Computed values

γ′-AlNi<sub>3</sub>, +1.2% (110) biaxial strain / SOGGA / density of states within about 0.2 eV of the Fermi level 0.911 states/eV per atom / mean Fermi velocity 2.356 10⁵ m/s / spin polarisation near the Fermi level -39.71 % / largest spin moment on one atom 0.250 μB / energy relative to the unstrained cell 3.805 meV/atom / mean in-plane stress, positive in tension 4.832 GPa; vs experiment: unstrained AlNi3 (cubic Cu3Au type (L1_2), Pm-3m): ordered moment = 0.075 μB (for Ni, magnetisation)
ZrY<sub>2</sub>P<sub>3</sub> in I4/mmm, -0.5% (001) biaxial strain / DFT-r2SCAN / density of states within about 0.2 eV of the Fermi level 0.250 states/eV per atom / energy relative to the unstrained cell 0.915 meV/atom / mean in-plane stress, positive in tension -1.398 GPa
Al<sub>5</sub>W in R32, +3.6% strain along the [1-100] axis, no transverse cell relaxation / OFR2 / density of states within about 0.2 eV of the Fermi level 0.259 states/eV per atom / energy relative to the unstrained cell 12.12 meV/atom / uniaxial stress, positive in tension 7.080 GPa
RhReZr<sub>2</sub> in P4/mmm, in the Zr<sub>2</sub>FeRh lattice / LAK / density of states within about 0.2 eV of the Fermi level 0.265 states/eV per atom
TiN in P-6m2 / DFT-r2SCAN / density of states within about 0.2 eV of the Fermi level 0.445 states/eV per atom / mean Fermi velocity 2.925 10⁵ m/s / spin polarisation near the Fermi level 39.65 % / largest spin moment on one atom 0.618 μB / energy relative to the rocksalt structure 340.1 meV/atom
SnCr<sub>3</sub>Ge<sub>2</sub> in P6/mmm / optB86b-vdW / density of states within about 0.2 eV of the Fermi level 0.920 states/eV per atom
Ta<sub>2</sub>Si in P-3m1, (10-10) biaxial strain, ε<sub>∥</sub> = -3%, ε<sub>⊥</sub> = 0 / HISS / density of states within about 0.2 eV of the Fermi level 0.237 states/eV per atom / mean Fermi velocity 5.435 10⁵ m/s / energy relative to the unstrained cell 45.85 meV/atom / mean in-plane stress, positive in tension -15.20 GPa
AlGa<sub>3</sub>N<sub>3</sub>Sb in Amm2 / DFT-HSE06 / density of states within about 0.2 eV of the Fermi level 0.125 states/eV per atom / shear modulus (Hill average) 57.49 GPa / Young's modulus (Hill average) 145.2 GPa / Poisson's ratio (Hill average) 0.263 / longitudinal speed of sound in a polycrystal 5.612 km/s / transverse speed of sound in a polycrystal 3.183 km/s
Au<sub>3</sub>AgY<sub>2</sub>Mg<sub>2</sub> in I4mm / vdW-DF / density of states within about 0.2 eV of the Fermi level 0.533 states/eV per atom
AlHg<sub>3</sub>La in I4mm, (001) biaxial strain, ε<sub>∥</sub> = +1%, ε<sub>⊥</sub> = 0 / DFT-r2SCAN / density of states within about 0.2 eV of the Fermi level 0.404 states/eV per atom / energy relative to the unstrained cell 2.265 meV/atom / mean in-plane stress, positive in tension 1.448 GPa
TiPdGe in P-62m / DFT-PBEsol / density of states within about 0.2 eV of the Fermi level 0.550 states/eV per atom
Sc<sub>4</sub>PSe<sub>3</sub> in Pm-3m, (111) biaxial strain, ε<sub>∥</sub> = +2%, ε<sub>⊥</sub> = 0 / DFT-HSE06 / density of states within about 0.2 eV of the Fermi level 0.488 states/eV per atom / energy relative to the unstrained cell 10.22 meV/atom / mean in-plane stress, positive in tension 3.966 GPa
Ru2Al7 in P-31m / HISS (remark: doubtful) / density of states within about 0.2 eV of the Fermi level 0.362 states/eV per atom
MgBaSi<sub>3</sub> in I-4m2 / DFT-r2SCAN / density of states within about 0.2 eV of the Fermi level 0.292 states/eV per atom / Drude plasma energy (mean over directions) 4.312 eV / Drude plasma energy (in the basal plane) 4.414 eV / Drude plasma energy (along c) 4.101 eV / resistivity times mean free path, ρλ (mean over directions) 20.94 10⁻¹⁶ Ω m² / resistivity times mean free path, ρλ (in the basal plane) 19.86 10⁻¹⁶ Ω m²
Ti<sub>2</sub>ScN in Cmmm / DFT-r2SCAN / density of states within about 0.2 eV of the Fermi level 0.830 states/eV per atom / mean Fermi velocity 2.665 10⁵ m/s / Drude plasma energy (mean over directions) 3.712 eV / resistivity times mean free path, ρλ (mean over directions) 11.44 10⁻¹⁶ Ω m²
ZnIr<sub>2</sub>Zr in P4/mmm, (110) biaxial strain, ε<sub>∥</sub> = +1.5%, ε<sub>⊥</sub> = 0 / DFT-HSE06 / density of states within about 0.2 eV of the Fermi level 0.174 states/eV per atom / mean Fermi velocity 5.499 10⁵ m/s / energy relative to the unstrained cell 11.08 meV/atom / mean in-plane stress, positive in tension 7.306 GPa
CuRhTe<sub>4</sub> in P2/m, +1.6% strain along the [100] axis, no transverse cell relaxation / MS-B86bl / density of states within about 0.2 eV of the Fermi level 0.323 states/eV per atom
MoSi<sub>2</sub>C<sub>3</sub> in P3m1 / WC / density of states within about 0.2 eV of the Fermi level 0.242 states/eV per atom
PtIr in P4/mmm / r²SCAN+SOC / density of states within about 0.2 eV of the Fermi level 1.279 states/eV per atom
MgRhCu2 in I-4m2, on the lattice of MgAgCu2 / DFT-HSE06 / density of states within about 0.2 eV of the Fermi level 0.368 states/eV per atom / mean Fermi velocity 6.621 10⁵ m/s
Sc2Ru3Ni in R-3m / LAK / density of states within about 0.2 eV of the Fermi level 0.560 states/eV per atom
SnCGeSi<sub>5</sub> in Pmm2, [001]–[010] shear strain: +2.25% / mBEEF / density of states within about 0.2 eV of the Fermi level 0.056 states/eV per atom / energy relative to the unstrained cell 2.483 meV/atom / shear stress 1.865 GPa
InCoBa<sub>2</sub> in R3m / DFT-r2SCAN / density of states within about 0.2 eV of the Fermi level 1.222 states/eV per atom / mean Fermi velocity 2.078 10⁵ m/s
Zr3TiBi2As2 in P3m1 / DFT (LDA) / density of states within about 0.2 eV of the Fermi level 0.301 states/eV per atom
Ga4N3As in P3m1 / DFT-HSE06 / density of states within about 0.2 eV of the Fermi level 0.052 states/eV per atom
HfZr3In2 in P-3m1 / HSEsol / density of states within about 0.2 eV of the Fermi level 0.830 states/eV per atom
AlAgRu₄Mo₂ in R-3m, #166, -3.6% axial strain along [0001] at fixed cross-section / TM / density of states within about 0.2 eV of the Fermi level 0.315 states/eV per atom / energy relative to the unstrained cell 28.44 meV/atom / uniaxial stress, positive in tension -18.29 GPa
ZrHgTe2 in R-3m / DFT-r2SCAN / density of states within about 0.2 eV of the Fermi level 0.160 states/eV per atom / mean Fermi velocity 3.781 10⁵ m/s
IrRuSc<sub>2</sub> in P4/mmm / r²SCAN+rVV10 / density of states within about 0.2 eV of the Fermi level 0.394 states/eV per atom / mean Fermi velocity 6.797 10⁵ m/s
ZrCr2Mn in F-43m / PBEsol+SOC / density of states within about 0.2 eV of the Fermi level 0.735 states/eV per atom
Co<sub>2</sub>W in Fd-3m, in the TaCo<sub>2</sub> lattice / DFT-r2SCAN / density of states within about 0.2 eV of the Fermi level 0.885 states/eV per atom / spin polarisation near the Fermi level -28.25 % / largest spin moment on one atom 1.981 μB
MgCoGa in I4mm / optB88-vdW / density of states within about 0.2 eV of the Fermi level 0.513 states/eV per atom / mean Fermi velocity 3.899 10⁵ m/s / spin polarisation near the Fermi level 21.59 % / largest spin moment on one atom 0.437 μB